Calculated properties

WC predicts that TaVC2 (P3m1) (on the lattice of TaSiC2) has a density of states within about 0.2 eV of the Fermi level of 0.799 states/eV per atom and a mean Fermi velocity of 3.133 10⁵ m/s.

DFT (PBE) predicts that HgRuAs2 (R3m) has a density of states within about 0.2 eV of the Fermi level of 0.818 states/eV per atom and a mean Fermi velocity of 3.680 10⁵ m/s.

MACE-MPA-0 (machine-learned potential) gives Y2ScTaO7 (Cmmm) a shear modulus (Hill average) of 77.34 GPa and a Young's modulus (Hill average) of 198.4 GPa.

r2SCAN meta-GGA predicts that SrPd2AsSb (I4mm) has a density of states within about 0.2 eV of the Fermi level of 0.380 states/eV per atom.

DFT (PBEsol) gives a sheet of MoNbTe4 a work function of 5.04 eV.

PET-OMAD-S (machine-learned potential) gives Mg3SeTe2 (P3m1) an energy of formation of -0.94 eV per atom.

revPBE gives CdMnO2 (R-3m) (remark: not the ground state) a net moment of 1.24 μB per atom.

DFT (PBE) predicts that KScCd2F8 (Cm) has a calculated smallest direct gap of 3.674 eV.

DFT (PBE) predicts that Cd2MgN2 (I4/mmm) (remark: doubtful: it includes the strain energy of another functional's geometry) has an energy of formation of 0.25 eV per atom.

SevenNet-0 (machine-learned potential) gives Sr6SnPbO2 (Fm-3m) a shear modulus (Hill average) of 20.19 GPa, a Young's modulus (Hill average) of 52.42 GPa, an elastic constant C11 of 65.67 GPa, an elastic constant C12 of 32.08 GPa, an elastic constant C44 of 22.84 GPa and a Poisson's ratio (Hill average) of 0.298.

HSE06@PBE predicts that cubic barium zirconate (uniaxial strain ∥ [111]: +2.4%) has a calculated smallest direct gap of 5.142 eV. In experiments on unstrained BaZrO3 (cubic perovskite, Pm-3m), the smallest direct gap is 4.86 eV (UV-visible transmittance).

GW (G0W0@PBE) gives AlN (F-43m) a calculated band gap of 4.72 eV. When AlN (F-43m) is measured, the band gap is 5.4 eV (zincblende, 0 K).

r2SCAN meta-GGA predicts that a sheet of GeS has an ionization potential of 4.69 eV.

PET-OMat-S (machine-learned potential) predicts that CaSnPbCl6 (P312) has a volume of 31.0 Å³ per atom.

PET-MAD-S 1.6 (machine-learned potential) predicts that ZrAlB4 (Pmmm) ((001) plane strained biaxially by +2%) has a volume of 10.0 Å³ per atom.

DFT (PBEsol) predicts that Al3PAs2 (I-4m2) has a static permittivity of 11.2.

PBE+D3(BJ) gives TiSn2S3Se3 (P3m1) (+2.4% biaxial strain in the (0001) plane, other dimensions held) a mean distance to the nearest neighbour of 2.602 Å, a shortest distance from S to its first shell of neighbours of 2.466 Å and a longest distance from S to its first shell of neighbours of 2.612 Å.

r2SCAN meta-GGA gives ErAgNi6O8 (R-3) (remark: 4f levels left out) a calculated gap between filled and empty bands at the mesh's k-points, which can be wider than the band gap (0 if under 0.1 eV) of 0.00 eV.

EAM (force field) gives FePtNi6 (P4/mmm) (+0.75% uniaxial strain along [001]) an energy relative to the unstrained cell of 0.174 meV/atom and a uniaxial stress, positive in tension of 0.679 GPa.

PET-MAD-S 1.6 (machine-learned potential) predicts that Ba2Hf2P3Br3 (P-6m2) has a volume of 28.1 Å³ per atom.

DFT (PBEsol) predicts that NbMoN2 (P-3m1) ((10-10) plane strained biaxially by -1%) has a lattice constant c of 5.653 Å, a density of 8.990 g/cm³, a mean distance to the nearest neighbour of 2.164 Å, a shortest distance from Mo to its first shell of neighbours of 2.155 Å, a longest distance from Mo to its first shell of neighbours of 2.160 Å and a strain normal to the (10-10) plane of 0.798 %.

revPBE predicts that LuYOsMg (F-43m) (uniaxial ε_[110] = +1.6%, ε_⊥ = 0) has a calculated band gap of 0.00 eV.

SCAN predicts that Y2Sc2GaN5 (C2/m) (on the lattice of Y2Sc2InN5) has a hole mass (harmonic mean over directions) of 0.470 m_e.

GFN1-xTB (tight binding) gives PtCo3Si4 (R3) (remark: without LO-TO splitting) a top optical phonon of 391 cm⁻¹.